[DFT (r2SCAN)] CdPd₃S₄ (Pm3̄n, No. 223): bulk modulus B0 = 113 GPa
[DFT (r2SCAN)] YMn₂Ge₂ (I4/mmm, No. 139): crystallographic density Dx = 6.31 g/cm3, decomposition energy ΔEd (compound minus competing phases) = -83 meV atom⁻¹, cohesive energy = 4.26 eV atom⁻¹ [observed: density = 6.63 g/cm³ (ThCr2Si2 type, powder, 293 K, from lattice constants, neutron diffraction)]
[DFT (r2SCAN)] Ca₂Pd₃Be (R3̄m, No. 166): ΔEf = -0.61 eV atom⁻¹
[r2SCAN+rVV10] K₂CuAuCl₆ (P2₁/c, No. 14): ΔEf = -1.32 eV atom⁻¹
[DFT (r2SCAN)] Na₅BiO₄ (Cm, No. 8): crystallographic density Dx = 3.97 g/cm3, decomposition energy ΔEd (compound minus competing phases) = 108 meV atom⁻¹, cohesive energy = 3.30 eV atom⁻¹
[DFT (r2SCAN)] Ba₃Zn₂Ga₃Si (P6̄m2, No. 187): crystallographic density Dx = 5.14 g/cm3, decomposition energy ΔEd (compound minus competing phases) = 65 meV atom⁻¹, cohesive energy = 2.89 eV atom⁻¹, N(EF) = 0.79 per eV per atom
[DFT (r2SCAN)] Ti₆WSi (Pm3̄, No. 200): ΔEf = -0.18 eV atom⁻¹
[rVV10] cinnabar HgTe: ΔEf = -0.06 eV atom⁻¹ [observed: HgTe (F-43m): formation enthalpy = -33.9 kJ/mol (298 K)]
[DFT (r2SCAN)] NaHS (P2₁3, No. 198): ΔEf = -0.79 eV atom⁻¹ [observed: NaHS (R-3m): formation enthalpy = -238.9 kJ/mol, or -0.8253 eV/atom (298.15 K)]
[r2SCAN+U] Ba₂U₂ZrO₁₀ (I4/mmm, No. 139), spin-unpolarized: ΔEf = -3.35 eV atom⁻¹
[DFT (PBE)] Li₂LaTe₂ (I4/mmm, No. 139): net spin moment = 0.00 μ_B/atom
[DFT (r2SCAN)] MnAs8Te (Pc): crystallographic density Dx = 5.06 g/cm3, cohesive energy = 2.92 eV atom⁻¹
[HSE06 under pressure (with r2SCAN+rVV10's cells and pressures)] Ca₃AlSb₃ (Cmce, No. 64): HSE06 volume deformation potential of the minimum direct band gap = 1.95 eV
[DFT (r2SCAN)] Li₂CrSiN₄ (I4̄, No. 82): net spin moment = 0.00 μ_B/atom
[a test of r2SCAN+U's magnetic order (no splitting calculated)] RbVF₄ (P4/mbm, No. 127): mean AM spin splitting at the HSE06 level = 0.000 eV
[DFT (r2SCAN)] AlSiCN (P3m1, No. 156): crystallographic density Dx = 3.24 g/cm3, decomposition energy ΔEd (compound minus competing phases) = 38 meV atom⁻¹, cohesive energy = 6.09 eV atom⁻¹
[DFT (r2SCAN)] Ni₂PdSe₂ (I4/mmm, No. 139): crystallographic density Dx = 8.14 g/cm3, decomposition energy ΔEd (compound minus competing phases) = 20 meV atom⁻¹, cohesive energy = 3.97 eV atom⁻¹, N(EF) = 0.66 per eV per atom
[hybrid DFT (HSE06)] TcO(SO₄) (C2/c, No. 15): average volume per atom = 12.3 Å³ per atom
[DFT (r2SCAN)] Y₂Fe₆Be₁₁ (R3̄m, No. 166), spin-unpolarized: bulk modulus B0 = 141 GPa
[DFT (PBE)] ScGaO₃ (R3c, No. 161): net spin moment = 0.00 μ_B/atom
[PBE+U fit to orders] Cr2VWO8 (Immm), transition: Curie: Weiss temperature θ from a fit to spin-configuration energies = 100 K, magnon bandwidth from energy mapping = 127 meV, spin stiffness D (fit to magnetic orderings) = 70 meV Å²
[vdW-DF3-opt2] HfO₂ (P3̄m1, No. 164): average volume per atom = 14.0 Å³ per atom [observed: HfO2 (P21/c): volume = 11.53 Å³/atom (diffraction)]
[DFT (r2SCAN)] BaYCuTe₂S (Cmcm, No. 63): net spin moment = 0.00 μ_B/atom
[r2SCAN+rVV10] K4WO4Te (Cm): average volume per atom = 24.6 Å³ per atom